First-principles data

At the rev-vdW-DF2 level, MoO3-II in P21/m (remark: doubtful) shows a hole effective mass (harmonic mean over directions) of 1.744 m0.
According to r2SCAN, ReSSe in Pm (using the WSSe cell parameters) has an average DOS within approximately ±0.4 eV of the Fermi level of 0.412 states/eV per atom.
At the WC level, cobalt silicide (Co4Si) in I4/m (nonmagnetic calculation) shows an average DOS within approximately ±0.4 eV of the Fermi level of 1.528 states/eV per atom.
At the r2SCAN level, Mo3Ru3AgAl intermetallic in Pmm2 (shear strain of +3% between the [010] and [001] directions) shows an average DOS within approximately ±0.2 eV of the Fermi level of 0.900 states/eV per atom, an E_strained − E_unstrained of 2.002 meV/atom and a stress in shear of 1.427 GPa.
At the SG4 level, W2Co2NiRh intermetallic in C2 shows a calculated energy band gap of 0.00 eV.
According to PBEsol, perovskite yttrium chromite (+0.8% axial strain in the [100] direction) (remark: not the ground state; doubtful: the result may have an error that comes from the set-up or the analysis) has an electron band mass of 1.15 m0.
According to mBEEF, FeAu3C6N6 in P-31m has a calculated energy band gap of 0.00 eV.
According to LDA, α-lead(II) oxide in P4/nmm has a volume of 18.8 A^3/atom. When PbO (P4/nmm) is measured, the volume is 19.83 Å³/atom (295 K, diffraction).
At the mBJ level, α-germanium selenide (ε_biax = +3% in the (001) plane) shows a calculated energy band gap of 1.11 eV. In the lab, unstrained GeSe (Pnma) shows a band gap of 1.13 eV (single crystal, room-temperature absorption).
At the PBEsol level, lead cadmium tin selenide (PbCd2SnSe4) in C2 shows a total-energy difference E − E(ordered Pmmm) of -19.81 meV/atom.
According to OFR2, hafnium zirconium tungsten selenide (HfZrWSe6) in P312 (remark: doubtful: it includes the strain energy of another functional's geometry) has a formation energy per atom of -1.01 eV/atom.
According to HSE06, AuBiTe in C2/c has a calculated energy band gap of 0.47 eV.
According to PBEsol, tantalum niobium chromium nitride (TaNb2Cr2N5) in Imm2 has an average DOS within approximately ±0.2 eV of the Fermi level of 0.491 states/eV per atom, a spin polarization near the Fermi level of 13.58 % and a largest local magnetic moment (spin contribution) of 2.193 μB.
According to GW (G0W0@HSE06), La4Y3AlO12 in P-1 (+2.4% biaxial strain in the (100) plane, other dimensions held) has a calculated E_g^dir of 6.527 eV.
At the LAK level, cesium palladium cadmium bromide (Cs2PdCdBr6) in I4/mmm shows a R(589 nm) of 18.01 %, a real part of the complex refractive index at 589 nm of 2.456, an extinction coefficient k at 589 nm of 0.195, a real part of the complex refractive index at 193 nm of 2.206 and an extinction coefficient k at 193 nm of 0.463.
According to PBEsol+SOC, PbCuPt2O6 in Cmmm (on the lattice of PbPdPt2O6) has a largest local magnetic moment (spin contribution) of 0.256 μB and a largest orbital moment magnitude on any atom of 0.031 μB.
At the PBEsol+DMFT level, barium manganese phosphide (BaMnP) in P4/nmm shows a largest local d moment surviving at long times in the paramagnet of 1.629 μB, a largest unscreened (instantaneous) d-shell local moment of 2.444 μB and a quasi-particle mass in units of the bare band mass of 3.226.
According to SCAN+rVV10, SnSTe in P2_1/m has a calculated energy band gap of 0.00 eV.
According to PBEsol, orthorhombic AgCNS in Pnnm (-1% axial strain in the [001] direction) has an electron band mass of 0.64 m0.
According to r2SCAN, Ir2SbAsS2 in P2_1 (shear strain of +4.5% between the [100] and [010] directions) (remark: doubtful) has a hole effective mass (harmonic mean over directions) of 0.507 m0.
According to PBE0, Ga4BPAs4 in Imm2 has a calculated energy band gap of 1.62 eV.
At the r2SCAN level, YGe3O6H3 in R3m shows a volume of 14.6 A^3/atom.
At the PET-OMAD-S (machine-learned potential) level, In5CN4 in I4/m shows a volume of 12.8 A^3/atom.
At the MS1 level, LaB4C4 in P-6m2 (ε_biax = +1.2% in the (0001) plane) shows a volume of 13.3 A^3/atom.
At the PBEsol level, Ga2Al4P5As in P3m1 shows a static dielectric constant κ of 11.5.
At the PBEsol level, Al4NP2Sb in P3m1 shows a calculated energy band gap of 0.00 eV.
According to r2SCAN-L, Rb3ClBr2 in P-3m1 has a volume of 38.5 A^3/atom.
At the r2SCAN level, VRu5 in Cmmm shows an average DOS within approximately ±0.2 eV of the Fermi level of 1.060 states/eV per atom.
According to r2SCAN, InBAs2 in Cm has a mean In-site bond distance (CN = 4) of 2.574 angstrom.
At the HSE06 level, ordered Ga0.75Al0.25P0.25As0.75 in Pmm2 (using the Ga3AlPSb3 cell parameters) shows a calculated E_g^dir of 0.461 eV.
At the PBEsol level, Zr6FeHg5 intermetallic in Immm shows a density ρ of 11.12 g/cc, a mean nearest-neighbor separation of 2.804 angstrom, an a-axis length of 4.830 angstrom, a lattice parameter b of 7.011 angstrom, a lattice parameter c of 14.16 angstrom and a mean Hg-site bond distance (CN = 14) of 3.186 angstrom.
At the rVV10 level, BiBr3 (bismuth bromide) in R-3 shows an elastic stiffness coefficient c13 of 7.92 GPa, an elastic stiffness coefficient c33 of 21.50 GPa, an elastic stiffness coefficient c44 of 6.67 GPa and a Poisson's ratio (Hill) of 0.297.